Within vdW-DF3-opt1, LaCuSnS3 (P21/m) (+1% biaxial strain in the (001) plane) is found to have a calculated band gap of 1.25 eV. CdMgSeTe (R3m) was studied in DFT (r2SCAN), where its calculated band gap equals 1.51 eV. GaAlS2Se (Cm) was studied in GW (G₀W₀@HSE06), where its calculated band gap equals 3.67 eV. Al2In2P3Sb (Pmm2) was studied in hybrid DFT (HSE06), where its calculated band gap equals 1.03 eV. Br3Cl2H3ILi3 (Cm) was studied in hybrid DFT (HSE06), where its calculated band gap equals 5.54 eV. the mercury oxide HgO2 (Pa-3) (under an applied pressure of 15 GPa) was studied in DFT (LDA), where its calculated band gap equals 0.00 eV. the niobium zirconium nitride NbZr3N4 (Pmmm) was studied in HSE12s, where its calculated band gap equals 0.00 eV. Within hybrid DFT (HSE06), the tin telluride SnTe (Pnma) is found to have a calculated band gap of 0.67 eV. As measured, SnTe (rock salt, Fm-3m) has a band gap of 0.18 eV. Au2HgS3SiTe (Cm) was studied in rev-vdW-DF2 (remark: doubtful: it relaxed to a cell whose proportions differ from the given one's by over 8%), where its calculated band gap equals 0.02 eV. Within HISS+SOC, Al3As3In2Sb2 (R3m) is found to have a calculated band gap of 0.28 eV. RuCuAl6 (Fm-3m) was studied in r2SCAN-L, where its calculated band gap equals 0.00 eV. Within hybrid DFT (HSE06), Cd5SSeTe3 (R3m) (-1.6% uniaxial strain along [0001]) is found to have a calculated band gap of 1.05 eV.